Computed values

[PBE+D3(BJ)] Sb2SeTe2 in R3m, neutral Te-on-Sb antisite defect (next to 6 Te), 35-atom cell (remark: doubtful): cell spin magnetic moment = 0.177 μ_B, largest atomic spin magnetic moment = 0.026 μ_B
[PBE0@PBE] YSb in F-43m, La substituting for Y, 1 in 16: calculated largest gap near EF = 2.785 eV, calculated energy gap between occupied and unoccupied states = 2.785 eV
[PBE0@PBE] indium gallium nitride InGa3N4 in P3m1: calculated largest gap near EF = 2.388 eV, calculated energy gap between occupied and unoccupied states = 2.388 eV [measured: InGa3N4 (alloy, P63mc): band gap 2.55 eV (film, 105 nm, 295 K, optical transmission)]
[MACE-MPA-0 (machine-learned potential)] NiAs-type PdSb(10-10) surface, 7.2 Å film: surface energy γ = 0.56 J/m2
[DFT (LDA)] titanium sulfide TiS2 in P-3m1, two-dimensional (2D) nanosheet, 2 layers: cleavage energy Ecl = 0.38 J/m2
[PET-MAD-S 1.6 (machine-learned potential)] hafnium titanium sulfide HfTiS4 in Cmmm: ΔHf = -1.55 eV atom⁻¹
[DFT (PBE)] In3Ga2AsSb4 in R3m: incompressibility = 41 GPa
[DFT (PBE)] ZnSnO3 in C2/m: volume = 12.8 Å3/atom